First-principles data

ZnMn2O4 in I41/amd by rVV10 => volume 11 Å^3/atom; vs experiment: volume 10.80 Å³/atom (diffraction)
Heusler Pd2TiIn by r2SCAN+D4 => volume 16 Å^3/atom